- (10-10)-oriented hcp technetium surface, 7.1-Å-thick slab: DFT-PBEsol work function 4.63 eV; vs experiment: Tc (P63/mmc): work function 4.58 eV (polycrystal)
- rock-salt TaC [Fm-3m], (001) surface, 13.4 Å film: RPBE work function 3.49 eV; vs experiment: work function 4.3 eV ((001) face, experiment quoted from Aizawa)
- (100)-oriented TiTaSi2 surface [Immm, No. 71], 3.6-Å-thick slab: DFT-PBE work function 3.66 eV
- L12 Ni3Fe [Pm-3m], (111) surface, 4.1 Å film: DFT-PBE work function 4.94 eV
- (001)-oriented tetragonal tungsten silicide surface, 3.9-Å-thick slab: AM05 work function 4.41 eV; vs experiment: WSi2 (I4/mmm): work function 4.7 eV (approximate mid-value of reported values)
- SrSnP, (100) film, about 9 Å thick (on the ordered crystal's own axes), with Cd for the outermost Sn: DFT-PBEsol work function 3.69 eV
- GeBiInTe4, Pb substitutional on Bi in a sheet, biaxial ε∥ = +1%, doping level 1 in 4: PBE0 (remark: doubtful: the run may have ended in a false, metastable or unconverged electronic or spin state) work function 5.57 eV
- CaBi2, (001)-oriented slab, approximately 9 Å thick, with Ba on the outermost Ca sites: DFT-PBEsol work function 2.71 eV